Calculated properties

## ordered W0.5Mo0.5 in #65, +1% biaxial strain in the (001) plane
DFT (LDA) results
remark: doubtful: the k-mesh, or the interpolation on it, may be too coarse
density of electronic states g(E) within roughly 0.2 eV on either side of the Fermi level: 0.550 states/eV per atom

## Hg4Sb in #166
DFT-PBE results
density of electronic states g(E) within roughly 0.2 eV on either side of the Fermi level: 0.373 states/eV per atom

## ZrTiSe4 in P2/m, +1.2% biaxial strain in the (100) plane
DFT-PBEsol results
density of electronic states g(E) within roughly 0.2 eV on either side of the Fermi level: 0.159 states/eV per atom

## B2 CoAl
DFT-PBE results
density of electronic states g(E) within roughly 0.2 eV on either side of the Fermi level: 0.430 states/eV per atom
Voigt–Reuss–Hill shear modulus: 110.6 GPa
E_Hill: 275.0 GPa
C11: 279.8 GPa
C12: 128.6 GPa
C44: 142.6 GPa
expt.: Young's modulus = 294 GPa (B2)

## InSb3SeTe5 in #8
PBEsol+D3 results
remark: doubtful
density of electronic states g(E) within roughly 0.2 eV on either side of the Fermi level: 0.216 states/eV per atom

## Ag6GaSn in #25, +3% biaxial strain in the (001) plane
DFT (LDA) results
density of electronic states g(E) within roughly 0.2 eV on either side of the Fermi level: 0.284 states/eV per atom

## PtBi2 in #157
DFT-r2SCAN results
density of electronic states g(E) within roughly 0.2 eV on either side of the Fermi level: 0.376 states/eV per atom

## FeCo2NiB2 in #42, -1% biaxial strain in the (100) plane
WC results
density of electronic states g(E) within roughly 0.2 eV on either side of the Fermi level: 0.974 states/eV per atom
near-EF spin polarization: -49.27 %
maximum local spin moment: 1.999 μB

## ZrMoPd6 in #25, on the lattice of ZrMoNi6
LAK results
density of electronic states g(E) within roughly 0.2 eV on either side of the Fermi level: 0.489 states/eV per atom

## NiPt in #187
DFT-PBE results
density of electronic states g(E) within roughly 0.2 eV on either side of the Fermi level: 1.817 states/eV per atom
near-EF spin polarization: -75.79 %
maximum local spin moment: 0.844 μB
expt.: Ni0.5Pt0.5 (alloy, Fm-3m): ordered moment = 0.28 μB (for Ni, magnetic diffuse neutron scattering)

## NbSeTe, 2D form
DFT-PBE results
density of electronic states g(E) within roughly 0.2 eV on either side of the Fermi level: 0.956 states/eV per atom

## Ti2CdSi in #47, +3.6% shear strain between [010] and [100]
DFT-PBE results
density of electronic states g(E) within roughly 0.2 eV on either side of the Fermi level: 0.904 states/eV per atom
average Fermi velocity: 2.415 10⁵ m/s
ΔE vs. the undeformed cell: 5.055 meV/atom
shear stress τ: 2.677 GPa

## TaGeSi in #107, -0.75% biaxial strain in the (001) plane
DFT-PBE results
density of electronic states g(E) within roughly 0.2 eV on either side of the Fermi level: 0.279 states/eV per atom
average Fermi velocity: 7.577 10⁵ m/s
ΔE vs. the undeformed cell: 2.003 meV/atom
average in-plane stress (σxx + σyy)/2 (tensile > 0): -2.689 GPa

## LaB6 in Pm-3m, at 6 GPa
WC results
density of electronic states g(E) within roughly 0.2 eV on either side of the Fermi level: 0.124 states/eV per atom

## BiRuAl2O6 in #146, on the lattice of BiRuFe2O6
DFT-r2SCAN results
density of electronic states g(E) within roughly 0.2 eV on either side of the Fermi level: 0.423 states/eV per atom
near-EF spin polarization: -100 %
maximum local spin moment: 0.823 μB

## Y2FeAl3 in R-3m
optB88-vdW results
density of electronic states g(E) within roughly 0.2 eV on either side of the Fermi level: 0.864 states/eV per atom
near-EF spin polarization: -25.92 %
maximum local spin moment: 2.219 μB